{"formula": "calcite-type SrCO₃", "sg": "R-3c", "experimental value": "SrCO3 (Pnma): volume 12.95 Å³/atom (diffraction)", "xc": "r2SCAN", "cell volume per atom [Å3/atom]": 14}